Calculated properties

We ran DFT (PBE) on a (11-20) slab of V2CSi [No. 166] (7.2 Å film) and found that its computed band gap is 0.00 eV.
Measurements on MoSe2 (R3m) find an optical gap of 1.54 eV (nanostructure, 1 layer, photoluminescence). We ran DFT-LDA on a 2D sheet of 3R-molybdenum(IV) selenide (1 layer) and found that its computed band gap is 1.39 eV.
We ran rev-vdW-DF2 on the (11-20) surface of AlBN2 [R3m] (4.3 Å film) and found that its computed band gap is 0.97 eV.
When Mg2ZnCdW4O16 [No. 5] is calculated with RPBE, the computed band gap is 3.16 eV.
In experiments on La3NbO7 (phase not stated), the band gap is 3.9 eV (powder). When La3NbO7 [No. 63] is calculated with PBE0@PBE, the computed band gap is 5.49 eV.
In experiments on bulk GaAs (cubic, F-43m), the band gap is 1.42 eV (direct). We ran DFT (PBE) on the (10-10) surface of wurtzite GaAs [P63mc] (10.4 Å film) and found that its computed band gap is 1.13 eV.
We ran DFT (PBEsol) on a (11-20) slab of PbSnSeTe [No. 160] (4.5 Å film) and found that its computed band gap is 1.14 eV.
Measurements on bulk GeSe2 (amorphous) find an optical gap of 2.25 eV. We ran HSE06 hybrid DFT on the (110) surface of GeSe2 [I-42d] (15.0 Å film) and found that its computed band gap is 2.34 eV.
We ran HSE06@PBE on Y3TlZnP4 [No. 215] and found that its computed band gap is 1.46 eV.
We ran PBE+D3(BJ) on a 2D sheet of Hf2ZrS6 [No. 162] (4 layers) and found that its computed band gap is 1.00 eV.
In the lab, WSSe (R3m) shows an optical gap of 1.84 eV (film, 1 layer, photoluminescence band centre). When a sheet of WSSe [R3m] (2 layers) is calculated with HSE06 hybrid DFT, the computed band gap is 1.62 eV.
When In2GaAlP3As [Cm] is calculated with r2SCAN meta-GGA, the computed band gap is 0.65 eV.
We ran HSEsol on GaYO3 [No. 167] and found that its computed band gap is 5.83 eV.
Experiment gives bulk RuGe0.5Si0.5 (alloy, P213) a band gap of 0.2 eV (electrical transport). We ran DFT (PBE) on a (100) slab of ordered RuGe0.5Si0.5 [No. 31] (8.9 Å film) and found that its computed band gap is 0.00 eV.
Measurements on InSe (gamma, layered, R3m) find an optical gap of 1.9 eV (few layers, 2 layers, photoluminescence). When a 2D sheet of gamma-indium(II) selenide (1 layer) is calculated with HSE06 hybrid DFT, the computed band gap is 2.46 eV.
We ran HSE06@PBE on a 2D sheet of PbF4 (lead(IV) fluoride) [No. 139] (2 layers) and found that its computed band gap is 4.24 eV.
When bulk GeO2 (hexagonal, quartz type, P3121) is measured, the band gap is 6.6 eV. We ran PBE0@PBE on the (0001) surface of α-quartz GeO2 [P3221] (5.7 Å film) and found that its computed band gap is 4.64 eV.
When WTeMo2O12 [No. 75] is calculated with DFT (PBEsol), the computed band gap is 0.65 eV.
When a (111) slab of L12 MgAg3 [No. 221] (9.4 Å film) is calculated with r2SCAN meta-GGA, the computed band gap is 0.00 eV.
Experiment gives bulk VO2 (monoclinic M1, P21/c) an optical gap of 0.6 eV (insulating phase). We ran DFT-LDA on a (001) slab of rutile vanadium(IV) oxide [No. 136] (6.8 Å film) and found that its computed band gap is 0.00 eV.
When a (010) slab of CoAl6 [No. 71] (3.8 Å film) is calculated with DFT (PBE), the computed band gap is 0.00 eV.
Experimentally, NaCl (Fm-3m) has a band gap of 9.0 eV. When rock-salt NaCl [Fm-3m] is calculated with DFT (PBEsol), the computed band gap is 5.00 eV.
When NbGa3 [I4/mmm] is calculated with DFT (PBE), the computed band gap is 0.00 eV.
We ran PBE0@PBE on BiSb3Se3Te3 [No. 8] and found that its computed band gap is 0.78 eV.
When a 2D sheet of InBr3 (indium tribromide) [No. 12] (2 layers) is calculated with HSE06@PBE, the computed band gap is 3.93 eV.
Experiment gives ZnSiP2 (chalcopyrite, I-42d) a band gap of 2.1 eV (earlier experiments on single crystals). When a (110) slab of chalcopyrite-type zinc silicon diphosphide (7.6 Å film) is calculated with HSE06@PBE, the computed band gap is 1.68 eV.
Experiment gives MgTa2O6 (P42/mnm) an optical gap of 4.28 eV (at an unstated temperature, from the absorption edge in transmission, on a single crystal). We ran HSE06@PBE on the (001) surface of MgTa2O6 [P42/mnm] (4.6 Å film) and found that its computed band gap is 3.67 eV.
We ran HSE06 hybrid DFT on a (001) slab of Na2CuInP2 [No. 115] (14.2 Å film) and found that its computed band gap is 0.80 eV.
When a thin (100)-oriented layer of Fe3C (triiron carbide) (about 8 Å thick, with Ru for the outermost Fe) is calculated with r2SCAN meta-GGA, the computed band gap is 0.00 eV.
We ran DFT (PBEsol) on the (11-20) surface of GaInAsSb [R3m] (8.6 Å film) and found that its computed band gap is 0.83 eV.
We ran DFT (PBEsol) on a (100) slab of BaAl4 [No. 139] (9.2 Å film) and found that its computed band gap is 0.00 eV.
When a 2D sheet of TiSSe [No. 186] (2 layers) is calculated with DFT (PBE), the computed band gap is 0.29 eV.